Compound  Symmetry  System  measured  Functional  Remark  Computed E_gap [eV]
SrPbTi2O6  Pmm2  -  Pb0.5Sr0.5TiO3 (alloy): optical gap = 3.55 eV (film)  PBEsol0  -  4.0
InSe  -  sheet  -  HSE06@PBE  -  2.0
SnPtS2Se2  P3m1  +3.38% shear strain between [11-20] and [0001]  -  LDA  -  0.0
Cd6ZnSTe6  Cm  +1% biaxial strain in the (100) plane, other dimensions held  -  HSE06@PBE  -  1.4
alpha-bismuth monoiodide  -  started as C2/m (form 2)  band gap = 0.17 eV (roughly, a direct gap, at 80 K, by angle-resolved photoemission, on a single crystal)  PBE+D3(BJ)  -  0.5
Li4Zn2SiGeO8  Pm  -  -  r²SCAN  -  4.2
Cu3NbSe4 (copper niobium selenide)  P-43m  on the lattice of Cu3NbS4  unstrained Cu3NbSe4 (P-43m): band gap = 2.13 eV (optical)  LDA  -  1.2
cubic Laves phase SrIr2  -  -  band gap = 0 eV (a metal, no gap)  TPSS  -  0.0
6H-silicon carbide  -  -  band gap = 3.0 eV (6H, UV-Vis-NIR transmission)  WC  -  1.9
CaCNSb  R3m  on the lattice of CaCNAs  -  HSEsol  -  0.6
In2Ga4ScAlSe12  P1  +1.5% biaxial strain in the (010) plane  -  PBEsol0  -  1.9
CdIn4As4S  R3m  -  -  r²SCAN  doubtful: the gap is so narrow that the bands may be crossed or inverted  0.1
HfWGe2Si2  C2  -  -  GGA-PBEsol  -  0.0
wurtzite Si0.5Ge0.5  -  -  Si0.5Ge0.5 (alloy, amorphous): optical gap = 1.45 eV (film, hydrogenated a-Si,Ge:H, about 50 at.% Ge, glow discharge, Tauc plot)  HSE06@PBE  -  0.9
ordered MoS1.5Se0.5  P-3m1  +1.5% shear strain between [1-100] and [11-20]  MoS1.5Se0.5 (alloy, P63/mmc): optical gap = 1.79 eV (1 layer, photoluminescence)  GFN1-xTB (tight binding)  -  0.8
Nb2ZrPdSi4  Pm  on the lattice of Nb2TiPdSi4  -  GGA-PBEsol  -  0.0
4H-germanium carbide  P6_3mc  -  -  GW (G₀W₀@PBE)  -  2.8
Cu2InGaTe4  I-4  +1.5% uniaxial strain along [001]  Cu2InGaTe4 (alloy, I-42d): band gap = 1.27 eV (film, optical absorption)  PBE0  -  1.7
B2AsSb  R3m  on the lattice of B2PSb  -  GGA-PBEsol  -  0.5
WSSe  P-6m2  -3% biaxial strain in the (0001) plane, other dimensions held  WSSe (P3m1): optical gap = 1.89 eV (film, 1 layer, 4 K, reflectance contrast and photoluminescence)  PBE0  -  2.1
ordered ZnSe0.25Te0.75  R3m  +1.5% uniaxial strain along [0001], other dimensions held  -  GGA-PBE  -  0.5
GeSi5N8  Pm  -0.75% biaxial strain in the (100) plane  -  GFN1-xTB (tight binding)  -  4.0
CdHgSeTe  R3m  -  -  HSE06  -  0.3
Hf2SSe2Te  -  two-dimensional (2D) nanosheet  -  HSEsol  doubtful: the step to a band edge, which was taken from another method's bands, may not hold here  0.5